{"formula": "Fe3CoAl4", "sg": "P4/mmm, tetragonal", "xc": "rMS-RPBEl", "density of states within about 0.2 eV of the Fermi level [states/eV per atom]": 0.794, "spin polarisation near the Fermi level [%]": -68.26, "largest spin moment on one atom [μB]": 0.826}
{"formula": "HgAt", "sg": "Fm-3m, cubic", "xc": "hybrid DFT (HSE06)", "density of states within about 0.2 eV of the Fermi level [states/eV per atom]": 0.562, "mean Fermi velocity [10⁵ m/s]": 7.532}
{"formula": "RbRuO3", "sg": "R-3m, rhombohedral", "xc": "r²SCAN-L", "remark": "doubtful: the average over energy may be far from the value at the Fermi level itself, and can even change the other way", "density of states within about 0.2 eV of the Fermi level [states/eV per atom]": 0.500}
{"formula": "URhSn", "sg": "P-62m, hexagonal", "observed": "ordered moment = 2.1 μB (for U, by neutron scattering)", "xc": "DFT (LDA)", "density of states within about 0.2 eV of the Fermi level [states/eV per atom]": 2.056, "spin polarisation near the Fermi level [%]": 87.92, "largest spin moment on one atom [μB]": 1.855}
{"formula": "NiCu5", "sg": "Cmmm", "case": "at 5 GPa", "xc": "hybrid DFT (HSE06)", "density of states within about 0.2 eV of the Fermi level [states/eV per atom]": 0.237}
{"formula": "MoRh", "sg": "P4/mmm, tetragonal", "case": "(001) in-plane biaxial strain of -2.4%, no out-of-plane cell relaxation", "xc": "hybrid DFT (HSE06)", "density of states within about 0.2 eV of the Fermi level [states/eV per atom]": 0.397, "mean Fermi velocity [10⁵ m/s]": 9.213}
{"formula": "PdNiGe2", "sg": "P21/m", "case": "-3.6% uniaxial strain along [001], other dimensions held", "xc": "BLYP", "density of states within about 0.2 eV of the Fermi level [states/eV per atom]": 0.308}
{"formula": "TaPt2", "sg": "Fd-3m, cubic", "case": "in the unit cell of TaCo2", "xc": "hybrid DFT (HSE06)", "density of states within about 0.2 eV of the Fermi level [states/eV per atom]": 0.586}
{"formula": "HfTi4C5", "sg": "R-3m", "case": "+3% uniaxial strain along [11-20]", "xc": "optB88-vdW", "density of states within about 0.2 eV of the Fermi level [states/eV per atom]": 0.155}
{"formula": "Ti4WCu3", "sg": "P4/mmm, tetragonal", "xc": "DFT (r2SCAN)", "density of states within about 0.2 eV of the Fermi level [states/eV per atom]": 0.770, "spin polarisation near the Fermi level [%]": 2.29, "largest spin moment on one atom [μB]": 0.771}
{"formula": "PtNi3Ge2", "sg": "P-6m2, hexagonal", "xc": "LAK", "density of states within about 0.2 eV of the Fermi level [states/eV per atom]": 0.573}
{"formula": "RuFe2ZnC", "sg": "P4/mmm, tetragonal", "case": "[001] axis strained uniaxially by +2.4%", "xc": "mBEEF", "density of states within about 0.2 eV of the Fermi level [states/eV per atom]": 0.597, "spin polarisation near the Fermi level [%]": -57.34, "largest spin moment on one atom [μB]": 2.324, "energy relative to the unstrained cell [meV/atom]": 7.734, "uniaxial stress, positive in tension [GPa]": 8.944}
{"formula": "Hf4Ru5Li", "sg": "P4/mmm, tetragonal", "xc": "r²SCAN+SOC", "remark": "doubtful: the average over energy may be far from the value at the Fermi level itself, and can even change the other way", "density of states within about 0.2 eV of the Fermi level [states/eV per atom]": 0.610}
{"formula": "Sn3Te4", "sg": "R-3m, rhombohedral", "case": "in the unit cell of Pt3Te4", "xc": "HSE12s", "density of states within about 0.2 eV of the Fermi level [states/eV per atom]": 0.231}
{"formula": "FeCoZn", "sg": "P63/mmc, hexagonal", "xc": "DFT-PBEsol", "density of states within about 0.2 eV of the Fermi level [states/eV per atom]": 0.896, "spin polarisation near the Fermi level [%]": -50.92, "largest spin moment on one atom [μB]": 2.476}
{"formula": "W4Al3", "sg": "I4/mmm, tetragonal", "case": "in the unit cell of V4Al3", "xc": "DFT (r2SCAN)", "density of states within about 0.2 eV of the Fermi level [states/eV per atom]": 0.515}
{"formula": "Ca2MgAg4Al3", "sg": "P-4m2", "case": "on the lattice of Ca2MgAg4Ga3", "xc": "DFT (r2SCAN)", "density of states within about 0.2 eV of the Fermi level [states/eV per atom]": 0.446}
{"formula": "Co2NiPd3", "sg": "P3m1, trigonal", "xc": "DFT-PBEsol", "density of states within about 0.2 eV of the Fermi level [states/eV per atom]": 1.186, "spin polarisation near the Fermi level [%]": -70.31, "largest spin moment on one atom [μB]": 1.939, "orbital moment of the most magnetic element [μB]": 0.097}
{"formula": "TaMoSi2", "sg": "R-3m, rhombohedral", "xc": "DFT (r2SCAN)", "density of states within about 0.2 eV of the Fermi level [states/eV per atom]": 0.819, "mean Fermi velocity [10⁵ m/s]": 3.974}
{"formula": "PuIn2", "sg": "P6/mmm, hexagonal", "xc": "r²SCAN+SOC", "remark": "not the ground state", "density of states within about 0.2 eV of the Fermi level [states/eV per atom]": 1.199, "largest spin moment on one atom [μB]": 5.319, "largest orbital moment on one atom, in size [μB]": 1.396}
{"formula": "Sc3RhPd2Ga3", "sg": "P-62m, hexagonal", "xc": "HISS+SOC", "density of states within about 0.2 eV of the Fermi level [states/eV per atom]": 0.473}
{"formula": "CaFeIrGe2", "sg": "I-4m2, tetragonal", "xc": "LAK", "density of states within about 0.2 eV of the Fermi level [states/eV per atom]": 0.448, "spin polarisation near the Fermi level [%]": -2.41, "largest spin moment on one atom [μB]": 3.003}
{"formula": "Mo3RhPt2", "sg": "P3m1, trigonal", "xc": "DFT-PBEsol", "density of states within about 0.2 eV of the Fermi level [states/eV per atom]": 0.985}
{"formula": "IrCo3", "sg": "Imm2, orthorhombic", "case": "+1.6% equibiaxial strain in (001)", "xc": "OFR2", "density of states within about 0.2 eV of the Fermi level [states/eV per atom]": 0.949, "mean Fermi velocity [10⁵ m/s]": 3.043, "spin polarisation near the Fermi level [%]": -40.01, "largest spin moment on one atom [μB]": 1.744}
{"formula": "Cr2TiW2N5", "sg": "P3m1, trigonal", "case": "+2% equibiaxial strain in (0001)", "xc": "DFT-PBEsol", "density of states within about 0.2 eV of the Fermi level [states/eV per atom]": 0.578, "spin polarisation near the Fermi level [%]": 31.21, "energy relative to the unstrained cell [meV/atom]": 13.67, "mean in-plane stress, positive in tension [GPa]": 12.94}
{"formula": "W2Nb2C3", "sg": "C2/m, monoclinic", "xc": "LDA (VWN)", "density of states within about 0.2 eV of the Fermi level [states/eV per atom]": 0.380}
{"formula": "B2 IrAl", "sg": "Pm-3m, cubic", "case": "+0.75% equibiaxial strain in (111)", "xc": "r²SCAN+rVV10", "remark": "doubtful", "density of states within about 0.2 eV of the Fermi level [states/eV per atom]": 0.261, "mean Fermi velocity [10⁵ m/s]": 4.551}
{"formula": "CaTiN2", "sg": "I41/amd, tetragonal", "xc": "DFT (LDA)", "density of states within about 0.2 eV of the Fermi level [states/eV per atom]": 0.055}
{"formula": "GeIn2Te4", "sg": "R-3m, rhombohedral", "xc": "r²SCAN+rVV10", "density of states within about 0.2 eV of the Fermi level [states/eV per atom]": 0.195}
{"formula": "Sc3HfN4", "sg": "Cmmm, orthorhombic", "case": "[001] axis strained uniaxially by -2%", "xc": "hybrid DFT (HSE06)", "density of states within about 0.2 eV of the Fermi level [states/eV per atom]": 0.113}
{"formula": "LaCu3Sb2", "sg": "P-3m1, trigonal", "xc": "OFR2", "density of states within about 0.2 eV of the Fermi level [states/eV per atom]": 0.106}
{"formula": "CoAuAgIn", "sg": "F-43m, cubic", "xc": "LAK", "remark": "not the ground state", "density of states within about 0.2 eV of the Fermi level [states/eV per atom]": 0.331, "mean Fermi velocity [10⁵ m/s]": 10.57, "spin polarisation near the Fermi level [%]": -23.37, "largest spin moment on one atom [μB]": 1.981}